Calculated properties

formula, space group, system, theory, remark, result, lab value
NaK2AlF6, Fm-3m, -, MS-B86bl, -, ΔHf -3.07 eV per atom, -
RuW2C2N, Amm2, -, hybrid DFT (HSE06), -, ΔHf 0.03 eV per atom, -
C15b LaMgNi₄, -, -, DFT (r2SCAN), -, room-temperature resistivity 21.4 μΩ cm, -
Al2BAs3, I-4m2, -, DFT (LDA), -, calculated electronic band gap 0.75 eV, -
Au5Ag, Cmmm, -, DFT (LDA), -, volume 16.5 Å3/atom, -
Al4P3Sb, I-42m, -, M06-SX, -, calculated electronic band gap 1.71 eV, -
Ni₅PTi, P4/mmm, -, vdW-DF-C09, -, volume 11.5 Å3/atom, -
Cl₆GeKTl, F4̄3m, -, LDA+SOC, doubtful, harmonic mean of the directional hole effective masses 1.194 m_0, -
ScInW2N6, Pm, -, DFT (PBEsol), without LO-TO splitting, top zone-centre optical mode 956 cm^-1, -
F₆ZnZr, R3̄, "+1.6% [0001] uniaxial strain, lateral dimensions fixed", DFT (r2SCAN), -, "lowest zone-centre optic mode frequency (negative when imaginary) 81.87 cm^-1; relative permittivity εr (electronic contribution, averaged over directions) 2.216; long-wavelength refractive index n∞ averaged over polarisation directions 1.489; optical birefringence (extraordinary minus ordinary) 0.015", -
BaCdSr₂Te₄, P2/m, -, DFT (r2SCAN), -, calculated minimum vertical band gap 1.087 eV, -
L12 Ni₃Ti, Pm3̄m, -, DFT (PBEsol), -, volume 11.2 Å3/atom, Ni3Ti (P63/mmc): volume 11.67 Å³/atom (diffraction)
BrO₂PbSb, P2₁/m, -, SevenNet-0+D3(BJ) (machine-learned potential), -, ΔHf -1.34 eV per atom, -
BaCaO₆RaW, F4̄3m, -, PET-MAD-S 1.6 (machine-learned potential), -, volume 15.2 Å3/atom, -
ordered PdSeI₀.₅Br₁.₅, Pm, -, rVV10, -, ΔHf -0.45 eV per atom, -
ordered Ba₂Si₀.₅Ge₀.₅Te₄, Pm, -, DFT (PBEsol), -, volume 36.2 Å3/atom, -